crystal	symmetry	functional	remark	energy of formation [eV per atom]	measured
Zr<sub>2</sub>HfSiO<sub>8</sub>	I-4m2	revPBE	doubtful: it includes the strain energy of another functional's geometry	-2.95	-
AgFeCrF6	P42nm	PBE+U	-	-2.46	-
Ga<sub>2</sub>Hf<sub>3</sub>C<sub>4</sub>P	R3m	GGA-PBEsol	-	-0.22	-
titanium platinum sulfide (TiPtS<sub>4</sub>)	P2/m	PET-OMAD-S+D3(BJ) (machine-learned potential)	-	-0.93	-
Cr2F5	C2/c	DFT-LDA	-	-2.60	-
AlNbO4	P2/c	GGA-PBEsol	-	-2.94	-
PbGeBi<sub>2</sub>	R3m	PBE+D3(BJ)	doubtful: it relaxed to a cell whose proportions differ from the given one's by over 8%	0.19	-
ordered HgSe<sub>0.4</sub>Te<sub>0.6</sub>	Cm	GGA-PBEsol	-	-0.16	-
B1 lithium chloride	-	r²SCAN	-	-2.08	formation enthalpy -408.5 kJ/mol (compiled standard enthalpy)
PtPd3SiGe3	Pm	MACE-MPA-0 (machine-learned potential)	-	-0.49	-
calcium manganese nickel oxide (CaMn<sub>3</sub>Ni<sub>4</sub>O<sub>12</sub>)	Im-3	PBE+U	-	-1.57	-
cobalt nickel silicide (CoNi<sub>2</sub>Si<sub>6</sub>)	Immm	r²SCAN	-	-0.42	-